Al1 B1 N2 in R3m, No. 160, -0.5% uniaxial deformation along [0001] by HSE06@PBE → theoretical band gap 4.49 eV
Al2 As3 Bi2 I3, freestanding sheet by rVV10 → theoretical band gap 0.85 eV
ordered In0.5Ga0.5N in P3m1, No. 156, +2.4% uniaxial deformation along [0001] by HSE06@PBE → theoretical band gap 1.16 eV; vs expt.: In0.5Ga0.5N (alloy, wurtzite, P63mc): band gap 1.75 eV (film, 295 K, optical absorption)
MgCdCu2O4 in P4mm by LDA → theoretical band gap 0.00 eV
Al1 As2 B1 in R3m, No. 160 by LDA → theoretical band gap 0.48 eV
Ni3Pb2S2 in R-3m, +1.5% biaxial strain in the (0001) plane by PBE → theoretical band gap 0.00 eV
GeBiInSe4 in I-4m2 by r2SCAN → theoretical band gap 0.00 eV
MgZnO2 in R-3m, +2% uniaxial strain along [0001], other dimensions held by LDA → theoretical band gap 2.10 eV; vs expt.: Mg0.5Zn0.5O (alloy): band gap 4.5 eV (film, metastable solid solution)
TiGeC2 in P63mc, +1.6% biaxial strain in the (0001) plane by PBE0 → theoretical band gap 2.87 eV
magnesium zinc oxide (MgZn5O6) in P3m1, No. 156 by HSE06@PBE → theoretical band gap 2.81 eV
Sr2SnGeF8 in P4mm, on the lattice of Ba2SnGeF8 by HSE06@PBE → theoretical band gap 4.88 eV
B2 Ca1 Li4 O6 in Pnnm, No. 58, (100) in-plane biaxial strain of +3%, no out-of-plane cell relaxation by PBE → theoretical band gap 4.48 eV